Computed values

Compound; Space group; System; Method; Remark; Result; observed
tetragonal In₂BP₃; I-4m2; biaxial ε_∥ = -1.5%, (001) plane; PBEsol on HSE06 bands + spin-orbit coupling; -; "orientation-averaged electron mobility at 300 K 153.4 cm2/V·s; 300 K electron mobility averaged within the strain plane 203.2 cm2/V·s; electron mobility perpendicular to the strained plane at 300 K 53.92 cm2/V·s; direction-averaged hole drift mobility at 300 K 295.4 cm2/V·s; mean mobility of holes parallel to the strained plane at 300 K 292.2 cm2/V·s; hole mobility perpendicular to the strained plane at 300 K 301.8 cm2/V·s"; -
tetragonal MgAl₂GeN₄; I-42m; -; PBEsol on HSE06 bands + spin-orbit coupling; -; "orientation-averaged electron mobility at 300 K 520.3 cm2/V·s; electron mobility (⊥ c, 300 K) 553.3 cm2/V·s; electron mobility (∥ c, 300 K) 454.3 cm2/V·s; 300 K electron mobility averaged within the strain plane 503.8 cm2/V·s; electron mobility perpendicular to the strained plane at 300 K 553.3 cm2/V·s"; -
zinc-blende Si₀.₅Ge₀.₅; -; biaxial ε_∥ = -1%, (110) plane; PBEsol on HSE06 bands + spin-orbit coupling; -; "orientation-averaged electron mobility at 300 K 1041 cm2/V·s; 300 K electron mobility averaged within the strain plane 660.0 cm2/V·s; electron mobility perpendicular to the strained plane at 300 K 1803 cm2/V·s; direction-averaged hole drift mobility at 300 K 2833 cm2/V·s; mean mobility of holes parallel to the strained plane at 300 K 3719 cm2/V·s; hole mobility perpendicular to the strained plane at 300 K 1060 cm2/V·s"; -
tetragonal K₂Mg₂AsSb; P4mm; -; PBEsol on HSE06 bands + spin-orbit coupling; -; "orientation-averaged electron mobility at 300 K 287.1 cm2/V·s; electron mobility (⊥ c, 300 K) 304.3 cm2/V·s; electron mobility (∥ c, 300 K) 252.6 cm2/V·s; direction-averaged hole drift mobility at 300 K 32.36 cm2/V·s; μ_h (⊥ c, 300 K) 47.83 cm2/V·s; c-axis μ_p at 300 K 1.428 cm2/V·s"; -
tetragonal In₄CN₂O; I-42m; -; PBEsol on HSE06 bands + spin-orbit coupling; -; "orientation-averaged electron mobility at 300 K 4460 cm2/V·s; electron mobility (⊥ c, 300 K) 4721 cm2/V·s; electron mobility (∥ c, 300 K) 3937 cm2/V·s; direction-averaged hole drift mobility at 300 K 28.43 cm2/V·s; μ_h (⊥ c, 300 K) 26.57 cm2/V·s; c-axis μ_p at 300 K 32.15 cm2/V·s"; -
sphalerite-type cadmium(II) selenide; -; biaxial ε_∥ = +1.5%, (111) plane; PBEsol on HSE06 bands + spin-orbit coupling; -; "orientation-averaged electron mobility at 300 K 733.4 cm2/V·s; 300 K electron mobility averaged within the strain plane 734.3 cm2/V·s; electron mobility perpendicular to the strained plane at 300 K 731.5 cm2/V·s; direction-averaged hole drift mobility at 300 K 54.72 cm2/V·s; mean mobility of holes parallel to the strained plane at 300 K 34.65 cm2/V·s; hole mobility perpendicular to the strained plane at 300 K 94.88 cm2/V·s"; "unstrained CdSe (zincblende, F-43m): hole mobility = 10 cm²/(V s) (intrinsic); unstrained CdSe (β, F-43m): electron mobility = 500 cm²/(V s) (single crystal, 300 K, largest measured, nearly pure)"
rhombohedral ordered In₀.₅Al₀.₅N; R-3m; at 7.5 GPa; PBEsol on HSE06 bands + spin-orbit coupling; -; "orientation-averaged electron mobility at 300 K 739.7 cm2/V·s; electron mobility (⊥ c, 300 K) 698.0 cm2/V·s; electron mobility (∥ c, 300 K) 823.2 cm2/V·s; direction-averaged hole drift mobility at 300 K 83.78 cm2/V·s; μ_h (⊥ c, 300 K) 59.29 cm2/V·s; c-axis μ_p at 300 K 132.8 cm2/V·s"; -
MgGa2Se4; I-42m; -; PBEsol on HSE06 bands + spin-orbit coupling; -; "orientation-averaged electron mobility at 300 K 490.1 cm2/V·s; electron mobility (⊥ c, 300 K) 503.1 cm2/V·s; electron mobility (∥ c, 300 K) 464.1 cm2/V·s; direction-averaged hole drift mobility at 300 K 40.41 cm2/V·s; μ_h (⊥ c, 300 K) 47.24 cm2/V·s; c-axis μ_p at 300 K 26.75 cm2/V·s"; -
tetragonal In₂AlP₂As; I-4m2; -; PBEsol on HSE06 bands + spin-orbit coupling; -; "orientation-averaged electron mobility at 300 K 2559 cm2/V·s; electron mobility (⊥ c, 300 K) 2768 cm2/V·s; electron mobility (∥ c, 300 K) 2141 cm2/V·s; direction-averaged hole drift mobility at 300 K 311.3 cm2/V·s; μ_h (⊥ c, 300 K) 351.3 cm2/V·s; c-axis μ_p at 300 K 231.3 cm2/V·s"; -
cubic CsK₂Sb (caesium potassium antimonide); Fm-3m; biaxial ε_∥ = -2%, (001) plane; PBEsol on HSE06 bands + spin-orbit coupling; -; "orientation-averaged electron mobility at 300 K 227.5 cm2/V·s; 300 K electron mobility averaged within the strain plane 215.7 cm2/V·s; electron mobility perpendicular to the strained plane at 300 K 251.1 cm2/V·s"; -
tetragonal AgBS₂; I-42d; -; PBEsol on HSE06 bands + spin-orbit coupling; doubtful; "orientation-averaged electron mobility at 300 K 262.5 cm2/V·s; electron mobility (⊥ c, 300 K) 246.2 cm2/V·s; electron mobility (∥ c, 300 K) 295.2 cm2/V·s; 300 K electron mobility averaged within the strain plane 246.2 cm2/V·s; electron mobility perpendicular to the strained plane at 300 K 295.2 cm2/V·s; direction-averaged hole drift mobility at 300 K 30.98 cm2/V·s"; -
trigonal Al₃PSb₂; P3m1; at 1.5 GPa; PBEsol on HSE06 bands + spin-orbit coupling; -; "orientation-averaged electron mobility at 300 K 1306 cm2/V·s; electron mobility (⊥ c, 300 K) 1489 cm2/V·s; electron mobility (∥ c, 300 K) 938.0 cm2/V·s; direction-averaged hole drift mobility at 300 K 767.4 cm2/V·s; μ_h (⊥ c, 300 K) 1064 cm2/V·s; c-axis μ_p at 300 K 174.2 cm2/V·s"; -
tetragonal ordered Mg₀.₅Zn₀.₅Te; P-4m2; -; PBEsol on HSE06 bands + spin-orbit coupling; -; "orientation-averaged electron mobility at 300 K 600.8 cm2/V·s; electron mobility (⊥ c, 300 K) 607.6 cm2/V·s; electron mobility (∥ c, 300 K) 587.1 cm2/V·s; 300 K electron mobility averaged within the strain plane 597.4 cm2/V·s; electron mobility perpendicular to the strained plane at 300 K 607.6 cm2/V·s; direction-averaged hole drift mobility at 300 K 59.34 cm2/V·s"; -
hexagonal AgAlO₂ (silver aluminium oxide); P6₃/mmc; -; PBEsol on HSE06 bands + spin-orbit coupling; -; "orientation-averaged electron mobility at 300 K 99.70 cm2/V·s; electron mobility (⊥ c, 300 K) 59.92 cm2/V·s; electron mobility (∥ c, 300 K) 179.3 cm2/V·s"; -
CuPt-ordered Ga2PAs; R3m; -0.5% biaxial strain in the (0001) plane; PBEsol on HSE06 bands + spin-orbit coupling; -; "orientation-averaged electron mobility at 300 K 499.6 cm2/V·s; 300 K electron mobility averaged within the strain plane 468.7 cm2/V·s; direction-averaged hole drift mobility at 300 K 527.8 cm2/V·s; mean mobility of holes parallel to the strained plane at 300 K 704.7 cm2/V·s"; GaP0.5As0.5 (alloy, F-43m): electron mobility = 250 cm²/(V s) (single crystal, film, 1.5e+17 carriers per cm³, 300 K, epitaxial, n-type, Se, Te or Sn doped)
trigonal ordered In₀.₅Ga₀.₅N; P3m1; uniaxially strained by -2% along [0001]; PBEsol on HSE06 bands + spin-orbit coupling; -; "orientation-averaged electron mobility at 300 K 1698 cm2/V·s; longitudinal electron mobility (parallel to stress, 300 K) 1726 cm2/V·s; average electron mobility perpendicular to the stress at 300 K 1684 cm2/V·s; direction-averaged hole drift mobility at 300 K 47.44 cm2/V·s; 300 K mobility of holes in the loading direction 33.23 cm2/V·s; average μ_h normal to the stress axis at 300 K 54.55 cm2/V·s"; -
orthorhombic InAl₂N₃; Imm2; biaxial ε_∥ = +1%, (010) plane; PBEsol on HSE06 bands + spin-orbit coupling; -; "orientation-averaged electron mobility at 300 K 702.1 cm2/V·s; 300 K electron mobility averaged within the strain plane 724.3 cm2/V·s; electron mobility perpendicular to the strained plane at 300 K 657.7 cm2/V·s; direction-averaged hole drift mobility at 300 K 26.22 cm2/V·s; mean mobility of holes parallel to the strained plane at 300 K 36.01 cm2/V·s; hole mobility perpendicular to the strained plane at 300 K 6.644 cm2/V·s"; -
BeO; P42/mnm; -1% uniaxial strain along [001]; PBEsol on HSE06 bands + spin-orbit coupling; -; "orientation-averaged electron mobility at 300 K 433.5 cm2/V·s; longitudinal electron mobility (parallel to stress, 300 K) 479.4 cm2/V·s; average electron mobility perpendicular to the stress at 300 K 410.5 cm2/V·s"; -
tetragonal ordered AlAs₀.₅Sb₀.₅; P-4m2; uniaxially strained by -0.5% along [110]; PBEsol on HSE06 bands + spin-orbit coupling; -; "orientation-averaged electron mobility at 300 K 1653 cm2/V·s; longitudinal electron mobility (parallel to stress, 300 K) 1665 cm2/V·s; average electron mobility perpendicular to the stress at 300 K 1647 cm2/V·s; direction-averaged hole drift mobility at 300 K 606.9 cm2/V·s; 300 K mobility of holes in the loading direction 728.6 cm2/V·s; average μ_h normal to the stress axis at 300 K 546.0 cm2/V·s"; -
trigonal CaZn₂N₂; P-3m1; -; PBEsol on HSE06 bands + spin-orbit coupling; -; "orientation-averaged electron mobility at 300 K 726.4 cm2/V·s; electron mobility (⊥ c, 300 K) 746.5 cm2/V·s; electron mobility (∥ c, 300 K) 686.2 cm2/V·s; direction-averaged hole drift mobility at 300 K 76.70 cm2/V·s; μ_h (⊥ c, 300 K) 94.17 cm2/V·s; c-axis μ_p at 300 K 41.76 cm2/V·s"; CaZn2N2 (P-3m1): electron mobility = 12 cm²/(V s) (film, 150 nm, 295 K, Hall mobility, dc Hall effect), electron mobility = 4.3 cm²/(V s) (film, 640 nm, 6e+13 carriers per cm³, 295 K, Hall mobility, ac-field Hall effect), hole mobility = 0.3 cm²/(V s) (film, 150 nm, 2e+13 carriers per cm³, 295 K, Hall mobility, ac-field Hall effect)
orthorhombic InAl₂NP₂; Imm2; biaxial ε_∥ = +1.5%, (001) plane; PBEsol on HSE06 bands + spin-orbit coupling; -; "orientation-averaged electron mobility at 300 K 957.4 cm2/V·s; 300 K electron mobility averaged within the strain plane 838.8 cm2/V·s; electron mobility perpendicular to the strained plane at 300 K 1194 cm2/V·s; direction-averaged hole drift mobility at 300 K 103.3 cm2/V·s; mean mobility of holes parallel to the strained plane at 300 K 120.2 cm2/V·s; hole mobility perpendicular to the strained plane at 300 K 69.36 cm2/V·s"; -
ScInAl2N4; C2/m; +2% biaxial strain in the (001) plane; PBEsol on HSE06 bands + spin-orbit coupling; -; "orientation-averaged electron mobility at 300 K 139.4 cm2/V·s; 300 K electron mobility averaged within the strain plane 177.0 cm2/V·s; electron mobility perpendicular to the strained plane at 300 K 64.41 cm2/V·s; direction-averaged hole drift mobility at 300 K 58.54 cm2/V·s; mean mobility of holes parallel to the strained plane at 300 K 58.42 cm2/V·s; hole mobility perpendicular to the strained plane at 300 K 58.77 cm2/V·s"; -
tetragonal Al₃P₂As; I-4m2; -; PBEsol on HSE06 bands + spin-orbit coupling; -; "orientation-averaged electron mobility at 300 K 511.1 cm2/V·s; electron mobility (⊥ c, 300 K) 495.0 cm2/V·s; electron mobility (∥ c, 300 K) 543.2 cm2/V·s; 300 K electron mobility averaged within the strain plane 495.0 cm2/V·s; electron mobility perpendicular to the strained plane at 300 K 543.2 cm2/V·s; direction-averaged hole drift mobility at 300 K 155.4 cm2/V·s"; -
tetragonal InGa₂N₃; I-4m2; uniaxially strained by +1.5% along [001]; PBEsol on HSE06 bands + spin-orbit coupling; -; "orientation-averaged electron mobility at 300 K 2331 cm2/V·s; longitudinal electron mobility (parallel to stress, 300 K) 2397 cm2/V·s; average electron mobility perpendicular to the stress at 300 K 2298 cm2/V·s; direction-averaged hole drift mobility at 300 K 114.4 cm2/V·s; 300 K mobility of holes in the loading direction 101.8 cm2/V·s; average μ_h normal to the stress axis at 300 K 120.7 cm2/V·s"; InGa2N3 (alloy, P63mc): electron mobility = 65 cm²/(V s) (film, doped, 300 nm, 1.7e+19 carriers per cm³, along c, 295 K, Hall mobility, mid-infrared optical Hall effect)
rhombohedral CdAlAsSe; R3m; biaxial ε_∥ = -1%, (0001) plane; PBEsol on HSE06 bands + spin-orbit coupling; -; "orientation-averaged electron mobility at 300 K 1208 cm2/V·s; 300 K electron mobility averaged within the strain plane 1128 cm2/V·s; electron mobility perpendicular to the strained plane at 300 K 1368 cm2/V·s; direction-averaged hole drift mobility at 300 K 156.0 cm2/V·s; mean mobility of holes parallel to the strained plane at 300 K 200.3 cm2/V·s; hole mobility perpendicular to the strained plane at 300 K 67.40 cm2/V·s"; -
Ga2AlN3; I-4m2; -2.25% biaxial strain in the (110) plane; PBEsol on HSE06 bands + spin-orbit coupling; -; "orientation-averaged electron mobility at 300 K 1250 cm2/V·s; 300 K electron mobility averaged within the strain plane 1251 cm2/V·s; electron mobility perpendicular to the strained plane at 300 K 1248 cm2/V·s; direction-averaged hole drift mobility at 300 K 110.8 cm2/V·s; mean mobility of holes parallel to the strained plane at 300 K 121.1 cm2/V·s; hole mobility perpendicular to the strained plane at 300 K 90.18 cm2/V·s"; -
orthorhombic Sc₂InN₃; Immm; uniaxially strained by +2% along [100]; PBEsol on HSE06 bands + spin-orbit coupling; -; "orientation-averaged electron mobility at 300 K 276.9 cm2/V·s; longitudinal electron mobility (parallel to stress, 300 K) 301.3 cm2/V·s; average electron mobility perpendicular to the stress at 300 K 264.7 cm2/V·s; direction-averaged hole drift mobility at 300 K 132.9 cm2/V·s; 300 K mobility of holes in the loading direction 87.39 cm2/V·s; average μ_h normal to the stress axis at 300 K 155.7 cm2/V·s"; -
orthorhombic Sc₂S₂Te; Immm; biaxial ε_∥ = +4.5%, (100) plane; PBEsol on HSE06 bands + spin-orbit coupling; -; "orientation-averaged electron mobility at 300 K 34.91 cm2/V·s; 300 K electron mobility averaged within the strain plane 36.80 cm2/V·s; electron mobility perpendicular to the strained plane at 300 K 31.15 cm2/V·s; direction-averaged hole drift mobility at 300 K 99.88 cm2/V·s; mean mobility of holes parallel to the strained plane at 300 K 47.54 cm2/V·s; hole mobility perpendicular to the strained plane at 300 K 204.6 cm2/V·s"; -
MgGeP2; P-4m2; -; PBEsol on HSE06 bands + spin-orbit coupling; -; "orientation-averaged electron mobility at 300 K 958.3 cm2/V·s; electron mobility (⊥ c, 300 K) 975.0 cm2/V·s; electron mobility (∥ c, 300 K) 924.9 cm2/V·s; longitudinal electron mobility (parallel to stress, 300 K) 975.0 cm2/V·s; average electron mobility perpendicular to the stress at 300 K 949.9 cm2/V·s; direction-averaged hole drift mobility at 300 K 66.32 cm2/V·s"; -
orthorhombic ordered Mg₀.₅Zn₀.₅O; Cmmm; -; PBEsol on HSE06 bands + spin-orbit coupling; -; "orientation-averaged electron mobility at 300 K 273.0 cm2/V·s; 300 K electron mobility averaged within the strain plane 263.8 cm2/V·s; electron mobility perpendicular to the strained plane at 300 K 291.6 cm2/V·s"; -
rhombohedral Al4C3; R-3m; -; PBEsol on HSE06 bands + spin-orbit coupling; -; "orientation-averaged electron mobility at 300 K 267.6 cm2/V·s; electron mobility (⊥ c, 300 K) 335.0 cm2/V·s; electron mobility (∥ c, 300 K) 132.9 cm2/V·s; 300 K electron mobility averaged within the strain plane 233.9 cm2/V·s; electron mobility perpendicular to the strained plane at 300 K 335.0 cm2/V·s; direction-averaged hole drift mobility at 300 K 23.82 cm2/V·s"; -
2H-carborundum; -; -; PBEsol on HSE06 bands + spin-orbit coupling; -; "orientation-averaged electron mobility at 300 K 1711 cm2/V·s; electron mobility (⊥ c, 300 K) 1399 cm2/V·s; electron mobility (∥ c, 300 K) 2334 cm2/V·s; longitudinal electron mobility (parallel to stress, 300 K) 1399 cm2/V·s; average electron mobility perpendicular to the stress at 300 K 1867 cm2/V·s; direction-averaged hole drift mobility at 300 K 141.4 cm2/V·s"; "SiC (4H, P63mc): electron mobility = 1000 cm²/(V s) (along c); SiC (6H, P63mc): electron mobility = 380 cm²/(V s), electron mobility = 400 cm²/(V s) (in the basal plane); SiC (phase not stated): hole mobility = 115 cm²/(V s)"